WC predicts that intermetallic ZrAu<sub>2</sub>Ga(110) (Fm-3m, #225) (11.6 Å film) has a calculated bandgap of 0.00 eV. hybrid DFT (HSE06) predicts that a neutral Au-site vacancy (5-fold site) in Ba<sub>2</sub>Au<sub>3</sub>Sn<sub>4</sub>Ge (barium gold tin germanide) (P-4m2, #115) (30-atom cell, from the pure elements) (remark: doubtful: it includes the strain energy of another functional's geometry) has a defect formation enthalpy ΔH<sub>f</sub> of 1.47 eV. DFT-LDA predicts that intermetallic ScAgZn<sub>2</sub>(110) (Fm-3m, #225) (9.0 Å film) has a work function φ of 4.17 eV. rVV10 predicts that Td-WTe<sub>2</sub> has a D(E) averaged from about 0.4 eV below to about 0.4 eV above E<sub>F</sub> of 0.286 states/eV per atom. DFT (PBEsol) gives a (010)-oriented film of Sc<sub>7</sub>Rh<sub>2</sub>Se<sub>2</sub> (scandium rhodium selenide) (about 14 Å thick (on the ordered crystal's own axes), with Co for the outermost Rh) a work function φ of 3.84 eV. DFT (PBEsol) gives a neutral Ni-site vacancy (4-fold site) in intermetallic La<sub>2</sub>Ni<sub>3</sub>Zn<sub>5</sub> (P-4m2, #115) (30-atom cell) a D(E) averaged from about 0.4 eV below to about 0.4 eV above E<sub>F</sub> of 0.584 states/eV per atom. DFT (r2SCAN) gives a Ru-on-Co substitution (site 3 of 4) in intermetallic Rh<sub>3</sub>Co<sub>4</sub> (R3m, #160) (25% Ru) (remark: doubtful: two programs disagree under PBEsol) a net spin magnetization integrated over the cell of 8.724 Bohr magnetons. PBEsol+DMFT predicts that intermetallic RhGa<sub>4</sub>(001) (P-42<sub>1</sub>c, #114) (13.0 Å film) has a max. long-lived d moment (PM state) of 0.039 Bohr magnetons, a highest instantaneous on-site magnetic moment of the d electrons of 1.180 Bohr magnetons and a quasiparticle mass renormalization of 1.028. SG4 gives Tl<sub>2</sub>Hg<sub>3</sub>Se<sub>4</sub> (thallium mercury selenide) (C2/c, #15) a calculated largest energy gap near the Fermi level of 1.128 eV and a calculated energy separation between the highest filled and lowest empty states of 1.128 eV. Measurements on it find an optical gap of 1.57 eV (at an unstated temperature). mBEEF predicts that neutral N at an interstitial site in intermetallic Ti<sub>2</sub>NbAl<sub>9</sub> (Immm, #71) (36-atom cell, from the pure elements) (remark: doubtful: it includes the strain energy of another functional's geometry) has a defect formation enthalpy ΔH<sub>f</sub> of -0.74 eV. rVV10 gives a two-dimensional crystal of CaSn<sub>2</sub>Br<sub>6</sub> (calcium tin bromide) (C2/m, #12) (2 layers) an average nearest-neighbor distance ⟨d<sub>NN</sub>⟩ of 2.953 angstrom, a vertical height h between the lowest and highest atoms of 9.691 angstrom and an average interlayer distance d of 6.218 angstrom. AM05 predicts that intermetallic ScPdIn<sub>2</sub> (C2/m, #12) (remark: doubtful: it includes the strain energy of another functional's geometry) has a ΔE<sub>f</sub> of -0.58 eV per atom. DFT (PBEsol) predicts that a Sr-on-Y substitution in YSc<sub>2</sub>In<sub>3</sub>N<sub>6</sub> (yttrium scandium indium nitride) (P4/mmm, #123) (1 in 4) (remark: doubtful) has a net spin magnetization integrated over the cell of 0.270 Bohr magnetons and a maximum spin magnetic moment on a single atom of 0.044 Bohr magnetons. r²SCAN+SOC gives a Ca-on-Sc substitution (9-fold site) in Sc<sub>4</sub>N<sub>2</sub>Te<sub>3</sub> (Pnma, #62) (1 in 16) (remark: doubtful: it includes the strain energy of another functional's geometry) an energy of substitution of 1.29 eV. LC-ωPBE gives Fr<sub>2</sub>MgSeS (Ima2, #46) (remark: doubtful: it includes the strain energy of another functional's geometry) a ΔH<sub>mix</sub> relative to Fr<sub>2</sub>MgS<sub>2</sub> (Ibam) and Fr<sub>2</sub>MgSe<sub>2</sub> (Ibam) of 3.438 meV per atom. DFT (PBEsol) gives a neutral Fe-site vacancy in Mn<sub>2</sub>FeTaO<sub>6</sub> (manganese iron tantalum oxide) (R3, #146) (40-atom cell) (remark: doubtful: the moment doesn't fit the electron count, so bands are partly filled on this k-mesh) a net spin magnetization integrated over the cell of 14.36 Bohr magnetons and a maximum spin magnetic moment on a single atom of 4.023 Bohr magnetons. PET-OMAD-S (machine-learned potential) gives intermetallic SrLa<sub>2</sub>Cu<sub>4</sub>Ag<sub>2</sub> (Amm2, #38) (remark: doubtful: it relaxed to a cell whose proportions differ from the given one's by over 8%) a transverse acoustic velocity v<sub>T</sub> in polycrystalline form of 1.564 km/s and a θ<sub>D</sub>^el of 189.0 K. DFT-LDA predicts that a neutral As-site vacancy in CdSnAs<sub>2</sub> (cadmium tin arsenide) (P-4m2, #115) (32-atom cell, from the pure elements) (remark: doubtful) has a defect formation enthalpy ΔH<sub>f</sub> of 1.47 eV. PET-MAD-S 1.6 (machine-learned potential) predicts that a neutral Nb-site vacancy (site 1 of 4) in TaNb<sub>4</sub>CN<sub>4</sub> (I4mm, #107) (50-atom cell, from the pure elements) has a defect formation enthalpy ΔH<sub>f</sub> of 1.08 eV. DFT (PBEsol) gives a (11-20)-oriented film of intermetallic CoCuSn<sub>4</sub> (about 9 Å thick ({110} on the underlying cubic axes), with Al for the outermost Sn) an average nearest-neighbor distance ⟨d<sub>NN</sub>⟩ of 2.496 angstrom, a vertical height h between the lowest and highest atoms of 6.418 angstrom and a nearest-neighbor distance between a substituted site and the rest of the film of 2.423 angstrom. DFT (PBEsol) predicts that a neutral Pd-site vacancy in intermetallic ZrIr<sub>2</sub>Pd (P4/mmm, #123) (32-atom cell, from the pure elements) (remark: doubtful) has a defect formation enthalpy ΔH<sub>f</sub> of 2.81 eV. DFT (PBEsol) predicts that intermetallic PdAu<sub>3</sub>Cu<sub>2</sub>In<sub>3</sub>(10-10) (P-62m, #189) (13.2 Å film) (remark: doubtful) has a D(E) averaged from about 0.2 eV below to about 0.2 eV above E<sub>F</sub> of 0.342 states/eV per atom. DFT (r2SCAN) predicts that the (001) surface of Zr2ZnC (Cmcm) (6.8 Å film) has an average nearest-neighbor distance ⟨d<sub>NN</sub>⟩ of 2.364 angstrom, a film thickness measured between the outermost atomic centers of 4.681 angstrom and a shortest interatomic distance of 2.269 angstrom. DFT (r2SCAN) predicts that the (010) surface of Mn2HfWO8 (Cmmm) (7.0 Å film) (remark: not the ground state) has a specific surface energy of 0.30 J/m².